Pb2SiS4 in Ama2 was studied in TM, where its average electron effective mass equals 0.94 m0.
Within PET-OMat-S (machine-learned potential), NaRuFeP2 in F222 (F222 order) is found to have a formation energy from the elements of -0.56 eV atom⁻¹.
Within TASK, Ga3Se2S in P3m1, trigonal (under biaxial strain of +0.75% in the (0001) plane) (remark: doubtful: the cell may not be fully relaxed) is found to have an average electron effective mass of 0.30 m0.
Within PET-OMat-S (machine-learned potential), Cr4WZr in Pmma, orthorhombic is found to have a lowest zone-centre optic mode frequency (negative when imaginary) of 100.8 cm⁻¹.
Within MACE-MPA-0+D3(BJ) (machine-learned potential), Y2AsPO6 in R3m, rhombohedral is found to have a volume per atom of 17.3 A^3/atom.
Within PET-OMat-S (machine-learned potential), In2CuNi2 in P3m1, trigonal is found to have a shear modulus (VRH average) of 29.87 GPa, a Hill-averaged Young's modulus of 81.71 GPa, a c11 of 144.7 GPa, a c12 of 102.2 GPa, a c13 of 57.49 GPa and a c33 of 202.0 GPa.
NiCr3P4 in Cm, monoclinic was studied in PET-OMat-S (machine-learned potential), where its shear modulus (VRH average) equals 96.20 GPa, its Hill-averaged Young's modulus equals 235.1 GPa, its ω_max(Γ) of the simulation cell equals 429.5 cm⁻¹, its total-energy difference E − E(ordered Pm) equals 30.45 meV/atom, its νH equals 0.222 and its longitudinal sound speed in the polycrystalline material equals 6.887 km/s.
Within r²SCAN, NiPtFe2N in P4/mmm, tetragonal is found to have a bulk elastic modulus of 220 GPa.
TaAgLi2Se2S2 in Fmm2, orthorhombic was studied in LDA (remark: doubtful: it includes the strain energy of another functional's geometry), where its formation energy from the elements equals -0.83 eV atom⁻¹.
ZrTb3As4 in Cmmm, orthorhombic was studied in HSE, where its magnetic moment per atom equals 2.25 μB/atom.
Within optB88-vdW, NbHf3CN2 in Imm2, orthorhombic (+1% axial strain in the [001] direction) is found to have a calculated band gap Eg of 0.00 eV.
Within GGA-PBEsol, PtCoAs in P4/nmm, tetragonal is found to have a formation energy from the elements of -0.22 eV atom⁻¹.
Mg7HgS6Se2 in P3m1, trigonal was studied in HLE16, where its calculated band gap Eg equals 2.42 eV.
Within EAM (force field), AuPd5 in C2/m, monoclinic is found to have a bulk elastic modulus of 185 GPa.
PtIr3Nb4 in P2/m, monoclinic (under 7.5 GPa pressure) was studied in GGA-PBEsol, where its DOS within ~0.2 eV of EF equals 0.780 states/eV per atom.
spinel CuRh2S4 in Fd-3m was studied in MACE-MPA-0 (machine-learned potential), where its volume per atom equals 17.3 A^3/atom. In experiments on CuRh2S4 (Fd-3m), the volume is 16.76 Å³/atom (diffraction).